Computed values

formula & space group & case & experiment & functional & remark & result \\
\hline
HfAuCd₂ & #216 & - & - & DFT (r2SCAN) & doubtful & density 12.84 g/cm³ \\
MgZnPoTe & Cc & - & - & DFT (r2SCAN) & - & density 5.423 g/cm³; mean distance to the nearest neighbour 2.716 Å; lattice constant a 9.069 Å; lattice constant b 9.071 Å; lattice constant c 7.784 Å; β of the conventional cell 125.4 ° \\
Sr2RuAuSi2 & P-4m2 & - & - & DFT (PBEsol) & - & density 6.329 g/cm³; mean distance to the nearest neighbour 2.695 Å; lattice constant a 4.055 Å; lattice constant c 8.447 Å; mean distance from the Au site to its 4 nearest neighbours 2.467 Å \\
CSi₁₁ & #115 & - & - & DFT (r2SCAN) & - & density 2.431 g/cm³; mean distance to the nearest neighbour 2.265 Å; lattice constant a 3.718 Å; lattice constant c 15.86 Å; mean distance from the C site to its 4 nearest neighbours 2.101 Å \\
zinc-blende LiI & F-43m & - & LiI (cubic, Fm-3m): density 4.076 g/cm³ & hybrid DFT (HSE06) & - & density 3.393 g/cm³; mean distance to the nearest neighbour 2.771 Å; lattice constant a 6.399 Å; mean distance from the I site to its 4 nearest neighbours 2.771 Å \\
Cd₃MgS₂Te₂ & #160 & - & - & DFT (r2SCAN) & - & density 4.783 g/cm³; mean distance to the nearest neighbour 2.610 Å; lattice constant a 4.375 Å; lattice constant c 42.78 Å; mean distance from the Mg site to its first shell of neighbours 2.437 Å \\
LuInP₂O₈ & #119 & - & - & DFT (r2SCAN) & - & density 5.894 g/cm³; mean distance to the nearest neighbour 1.656 Å; lattice constant a 6.752 Å; lattice constant c 5.929 Å; mean distance from Lu to its 8 nearest neighbours 2.286 Å; mean distance from In to its 8 nearest neighbours 2.279 Å \\
fluorite-type CoSi₂ & - & biaxially strained by +2% in the (110) plane & unstrained CoSi2 (CaF2 type, Fm-3m): density 4.92 g/cm³ & DFT (r2SCAN) & - & density 4.988 g/cm³; mean distance to the nearest neighbour 2.308 Å; shortest distance from Si to its first shell of neighbours 2.308 Å; longest distance from Si to its first shell of neighbours 2.328 Å; strain normal to the (110) plane -1.869 % \\
Gd₂CN₂O₂ & #164 & - & a = 3.781 Å (powder X-ray diffraction) & DFT (PBEsol) & - & density 6.446 g/cm³; mean distance to the nearest neighbour 1.817 Å; lattice constant a 3.753 Å; lattice constant c 8.162 Å; mean distance from the Gd site to its 7 nearest neighbours 2.397 Å \\
Zn₂GeSiBiSb₃ & #1 & - & - & hybrid DFT (HSE06) & - & density 5.802 g/cm³; mean distance to the nearest neighbour 2.624 Å; lattice constant a 6.139 Å; lattice constant b 6.179 Å; lattice constant c 7.470 Å; mean distance from the Bi site to its 4 nearest neighbours 2.717 Å \\
BaMgInSn₂ & #119 & - & - & DFT (r2SCAN) & - & density 5.624 g/cm³; mean distance to the nearest neighbour 3.126 Å; lattice constant a 4.782 Å; lattice constant c 13.27 Å; mean distance from the In site to its 4 nearest neighbours 2.979 Å \\
alpha-ThSi2-type LaSi₂ & #141 & - & density 5.14 g/cm³ (X-ray), a = 4.322, c = 13.86 Å (α-ThSi2 type) & DFT (PBEsol) & - & density 5.134 g/cm³; mean distance to the nearest neighbour 2.604 Å; lattice constant a 4.279 Å; lattice constant c 13.79 Å; mean distance from the La site to its 12 nearest neighbours 3.204 Å \\
Zr₃Ru₃Ir₃Al₂In & #44 & - & - & DFT (r2SCAN) & - & density 11.46 g/cm³; mean distance to the nearest neighbour 2.710 Å; lattice constant a 4.484 Å; lattice constant b 13.45 Å; lattice constant c 6.353 Å; mean distance from Al to its 8 nearest neighbours 2.722 Å \\
Sr₂TlInBr₂Cl₄ & #1 & - & - & DFT (r2SCAN) & - & density 3.733 g/cm³; mean distance to the nearest neighbour 2.957 Å; lattice constant a 7.675 Å; lattice constant b 7.788 Å; lattice constant c 8.027 Å; mean distance from Br to its 4 nearest neighbours 3.193 Å \\
ScCo2Pb & Fm-3m & - & - & DFT (PBEsol) & - & density 10.26 g/cm³; mean distance to the nearest neighbour 2.690 Å; lattice constant a 6.212 Å; mean distance from the Pb site to its 8 nearest neighbours 2.690 Å \\
GaAl₃As₃Sb & #160 & - & - & hybrid DFT (HSE06) & - & density 4.222 g/cm³; mean distance to the nearest neighbour 2.497 Å; lattice constant a 8.211 Å; lattice constant c 10.05 Å; mean distance from As to its 4 nearest neighbours 2.485 Å \\
Y₂ScGaN₄ & #160 & - & - & DFT (r2SCAN) & - & density 5.780 g/cm³; mean distance to the nearest neighbour 2.302 Å; lattice constant a 3.308 Å; lattice constant c 31.70 Å; mean distance from the Ga site to its 6 nearest neighbours 2.235 Å \\
CoNi₂Ga & #123 & - & - & DFT (r2SCAN) & - & density 9.018 g/cm³; mean distance to the nearest neighbour 2.506 Å; lattice constant a 3.609 Å; lattice constant c 3.478 Å; mean distance from the Co site to its 12 nearest neighbours 2.521 Å \\
Sc₂Nb₂SnGe & #74 & - & - & DFT (r2SCAN) & - & density 6.357 g/cm³; mean distance to the nearest neighbour 2.839 Å; lattice constant a 5.664 Å; lattice constant b 5.676 Å; lattice constant c 15.18 Å; mean distance from Ge to its 9 nearest neighbours 2.865 Å \\
InGa₃Al₄As₈ & #160 & - & - & DFT (PBEsol) & - & density 4.573 g/cm³; mean distance to the nearest neighbour 2.461 Å; lattice constant a 4.045 Å; lattice constant c 79.31 Å; mean distance from the As site to its 4 nearest neighbours 2.478 Å \\
Ca₃Cd₂ & #164 & - & - & DFT (r2SCAN) & - & density 3.515 g/cm³; mean distance to the nearest neighbour 3.179 Å; lattice constant a 5.376 Å; lattice constant c 6.512 Å; mean distance from the Cd site to its 11 nearest neighbours 3.384 Å \\
Ta₂W₂Cu & #139 & - & - & DFT (r2SCAN) & - & density 16.54 g/cm³; mean distance to the nearest neighbour 2.717 Å; lattice constant a 3.205 Å; lattice constant c 15.51 Å; mean distance from the Cu site to its 8 nearest neighbours 2.704 Å \\
RbNaNb2O6 & Pm & - & - & DFT (r2SCAN) & - & density 4.947 g/cm³; mean distance to the nearest neighbour 2.059 Å; mean distance from the Rb site to its 12 nearest neighbours 2.894 Å \\
Y₂O₂IBr & #12 & - & - & r2SCAN+D3(BJ) & - & density 5.166 g/cm³; mean distance to the nearest neighbour 2.512 Å; lattice constant a 20.80 Å; lattice constant b 3.869 Å; lattice constant c 6.661 Å; β of the conventional cell 91.83 ° \\
ZrVW & #129 & - & - & DFT (PBEsol) & - & density 10.82 g/cm³; mean distance to the nearest neighbour 2.695 Å; lattice constant a 3.142 Å; lattice constant c 10.14 Å; mean distance from the Zr site to its 14 nearest neighbours 3.131 Å \\
MgBe₂ZnSe₄ & #111 & - & - & DFT (r2SCAN) & - & density 4.253 g/cm³; mean distance to the nearest neighbour 2.331 Å; lattice constant a 5.435 Å; lattice constant c 5.599 Å; mean distance from the Be site to its 4 nearest neighbours 2.280 Å \\
Cd₃Zn₂Sn & #123 & - & - & DFT (r2SCAN) & - & density 7.968 g/cm³; mean distance to the nearest neighbour 2.932 Å; mean distance from the Cd site to its first shell of neighbours 2.903 Å \\
NaAlVO₄ & #82 & - & - & DFT (r2SCAN) & - & density 2.711 g/cm³; mean distance to the nearest neighbour 1.846 Å; lattice constant a 5.169 Å; lattice constant c 7.564 Å; mean distance from the Al site to its 4 nearest neighbours 1.751 Å \\
BaMg3O4 & Pm-3m & - & - & hybrid DFT (HSE06) & - & density 4.226 g/cm³; mean distance to the nearest neighbour 2.379 Å; lattice constant a 4.759 Å; mean distance from Mg to its 6 nearest neighbours 2.379 Å; mean distance from Ba to its 6 nearest neighbours 2.379 Å \\
Cs3RbAu2HCl & Pm & - & - & hybrid DFT (HSE06) & - & density 4.340 g/cm³; mean distance to the nearest neighbour 3.400 Å; lattice constant a 8.530 Å; lattice constant b 4.970 Å; lattice constant c 8.708 Å; β of the conventional cell 108.6 ° \\
TlRhF6 & R-3 & - & - & DFT (r2SCAN) & - & density 6.468 g/cm³; mean distance to the nearest neighbour 1.998 Å; lattice constant a 5.080 Å; lattice constant c 14.52 Å; mean distance from the Tl site to its 6 nearest neighbours 2.192 Å \\
MgBePb₂P₄ & #82 & - & - & DFT (r2SCAN) & - & density 5.040 g/cm³; mean distance to the nearest neighbour 2.348 Å; lattice constant a 5.690 Å; lattice constant c 11.63 Å; mean distance from the Pb site to its 4 nearest neighbours 2.627 Å \\